DFT results

Crystal; Space group; Theory; Mean atomic volume [A^3/atom]; experimental value
monoclinic CsRb3K2F6; C2/m, #12; r²SCAN; 22.0; -
rhombohedral ordered MnI0.5Br0.5Cl; R3m, #160; r2SCAN+U+rVV10; 26.6; -
orthorhombic SrMg4In; Pmma, #51; r²SCAN; 27.5; -
orthorhombic Sc5Zr5Ge6; Amm2, #38; r²SCAN; 19.7; -
orthorhombic V12MnSn3; Pmmm, #47; r²SCAN; 14.6; -
triclinic Tl3NbS4; P-1, #2; r2SCAN+rVV10; 27.9; -
monoclinic Zr2TiPd4P4; Pm, #6; r²SCAN; 16.3; -
monoclinic K3CeSn2Se6; C2/m, #12; r2SCAN+rVV10; 29.4; -
triclinic AgMnO3; P-1, #2; r2SCAN+U; 11.2; -
TiP2S6; Fdd2; r2SCAN+rVV10; 24.8; volume = 24.13 Å³/atom (diffraction)
RbMgBe3F9; P-6c2; r²SCAN; 13.1; -
trigonal La9In3O2; P-3m1, #164; r²SCAN; 28.8; -
rhombohedral K2CdSnBr6; R3, #146; r2SCAN+rVV10; 33.6; -
triclinic MnTiV2O6; P1, #1; r2SCAN+U; 10.5; -
Na3Mn2US6; C2/m; r²SCAN; 20.4; -
monoclinic ScRhCl6; C2, #5; r2SCAN+rVV10; 23.4; -